Ga2In3P2As3 (010) surface (#8), 8.2 Å thin film / GGA-PBEsol / electron affinity: 3.98 eV
Rb2HOBr (010) surface (#11), 8.8 Å thin film / r2SCAN+rVV10 / electron affinity: 1.08 eV
BiSnSe3 (010) surface (#11), 4.0 Å thin film / r2SCAN+D3(BJ)+SOC / electron affinity: 4.64 eV
cobaltite (cobalt arsenide sulfide), (010)-oriented surface, 16.5 Å thin film / r²SCAN / electron affinity: 4.73 eV
SnSe (stannous selenide), thin film exposing the (110) face, ~8 Å thick / AM05 / electron affinity: 3.77 eV
ZnO (zinc monoxide) (#160), (11-20)-oriented surface, 4.8 Å thin film / r²SCAN / electron affinity: 4.09 eV [experimental value: ZnO (P63mc): electron affinity 4.38 eV ((11-20) face)]
Au2CsP (010) surface (#63), 21.6 Å thin film / HSE12s / electron affinity: 1.93 eV
Cd2MgSe3 (10-10) surface (#164), 6.8 Å thin film / HSE / electron affinity: 3.50 eV
Cu2SiSe3 (010) surface (#9), 11.6 Å thin film / r²SCAN / electron affinity: 4.80 eV
La2LiO3H (010) surface (#71), 9.3 Å thin film / GGA-PBEsol / electron affinity: 1.80 eV
Au2BaSiSe4 (001) surface (#23), 12.4 Å thin film / r²SCAN / electron affinity: 3.65 eV
SiGe (Fmmm), (100) surface, 13.7 Å film, hydrogen-capped / r²SCAN / electron affinity: 3.73 eV
Mo2TiS5Se (#8), isolated sheet, 1-layer slab / r²SCAN (remark: doubtful) / electron affinity: 5.90 eV
Ge3Si (110) surface (#11), H-capped slab of thickness 10.1 Å / r²SCAN / electron affinity: 3.25 eV
NaYTl2Cl6 (R-3), (11-20) surface, 7.5 Å film / SOGGA / electron affinity: 2.51 eV
Pb3SnSe4 (P4/mmm), (110) surface, 12.1 Å film / r²SCAN / electron affinity: 3.25 eV
CsO3 (caesium ozonide) (#14), (001)-oriented surface, 7.7 Å thin film / HSE (remark: doubtful: this k-mesh is coarse for a metal) / electron affinity: 3.35 eV
SnCdPbTe3 (010) surface (#44), 12.6 Å thin film / sX-LDA (remark: doubtful: this k-mesh is coarse for a metal) / electron affinity: 4.31 eV
LiCl2 (100) surface (#2), 10.5 Å thin film / HISS / electron affinity: 3.60 eV
Te (Pm-3m), (111) surface, 10.9 Å film / MVS / electron affinity: 5.43 eV [experimental value: Te (P3121): electron affinity 4.44 eV (298 K)]
TlKO (010) surface (#12), 5.4 Å thin film / PBEsol+D3(BJ) / electron affinity: 2.13 eV
RbCsH2Cl4 (100) surface (#97), 7.2 Å thin film / LDA / electron affinity: 2.17 eV
V2MgCl6 (#12), isolated sheet, thickness of 2 layers / r²SCAN (remark: not the ground state) / electron affinity: 2.90 eV
SnSiGe2 (Imm2), (110) surface, 3.9 Å film, hydrogen-capped / vdW-DF / electron affinity: 2.80 eV
ThFr2I6 (0001) surface (#164), 13.7 Å thin film / GGA-PBEsol / electron affinity: 2.68 eV
Ge3Si2C (11-20) surface (#156), 3.7 Å thin film / r²SCAN / electron affinity: 4.33 eV
Ga4In2Te3S3, isolated sheet / vdW-DF-C09 (remark: doubtful) / electron affinity: 4.05 eV
Cs2SiH6 (11-20) surface (#164), 11.5 Å thin film / r²SCAN / electron affinity: 1.45 eV
PtSn2S5Se, neutral missing tin atom (next to 5 S and 1 Se) in a sheet, periodic cell with 27 atoms / EV93 (remark: doubtful) / electron affinity: 5.08 eV
SrLaCuTe3 (P21/m), (010) surface, 6.6 Å film / WC / electron affinity: 3.29 eV
PbO2 (plumbic oxide) (#62), (001)-oriented surface, 5.6 Å thin film / HSE / electron affinity: 7.12 eV
SrWO4 (strontium tungsten oxide), thin film exposing the (010) face, about 12 Å thick, orientation given in the ordered crystal's axes, with selenium in place of the outermost oxygen / WC / electron affinity: 4.55 eV